DFT results

compound	symmetry	case	method	result	experiment
ordered AlP0.5As0.25Sb0.25	Cm	-	DFT-PBE	density 3.217 g/cm³; mean distance to the nearest neighbour 2.436 Å; lattice constant a 13.48 Å; lattice constant b 4.056 Å; lattice constant c 7.028 Å; β of the conventional cell 100.0 °	-
hcp cobalt	-	-	AM05	lowest optical phonon at the zone centre (negative if imaginary) 164.7 cm⁻¹	-
GaS	-	sheet, -1.2% biaxial strain in its plane	r2SCAN+D4	electron affinity 3.43 eV	-
Ga4TeSe3	P3m1	+1% uniaxial strain along [0001], other dimensions held	GW (G0W0 from PBE)	computed smallest direct gap 1.233 eV	-
NbWCN	Pmma	-	DFT (r2SCAN)	formation energy -0.53 eV per atom	-
NbVW2	P2/m	P2/m order with 50% unlike pairs	DFT (LDA)	density of states within about 0.4 eV of the Fermi level 0.775 states/eV per atom	-
TiSiO4	F-43m	-	DFT-PBE	lowest optical phonon at the zone centre (negative if imaginary) -29.70 cm⁻¹	-
rock-salt tantalum monocarbide	Fm-3m	-	DFT-PBE	density of states within about 0.2 eV of the Fermi level 0.321 states/eV per atom; mean Fermi velocity 9.487 10⁵ m/s; Drude plasma energy (mean over directions) 8.186 eV; resistivity times mean free path, ρλ (mean over directions) 7.049 10⁻¹⁶ Ω m²	plasma energy 7.9 eV (fit to optical phase data)